Simulation summary

At the r²SCAN level, SnSc2MgO (space group #123) shows a density of states within about 0.2 eV of the Fermi energy of 0.583 states/eV per atom.
According to r²SCAN, FeB-type manganese monoboride (-0.75% equibiaxial strain in (010)) has a cell volume per atom of 8.2 A^3/atom. Experiment gives unstrained MnB (Pnma) a volume of 8.58 Å³/atom (diffraction).
According to HSE, lead(II,IV) oxide (space group #55) has a unit cell dimension a of 7.147 angstrom, a b of 9.944 angstrom, a lattice parameter c of 3.439 angstrom, a mass density of 9.316 g cm⁻³, a mean nearest-neighbor separation of 2.204 angstrom and a minimum first-shell coordination distance d_min of Pb of 2.143 angstrom. As measured, Pb3O4 (minium, P42/mbc) has a density of 9.1 g/cm³ (given as specific gravity).
According to r²SCAN, Ta2GaScO8 (space group #8) has a cell volume per atom of 13.1 A^3/atom.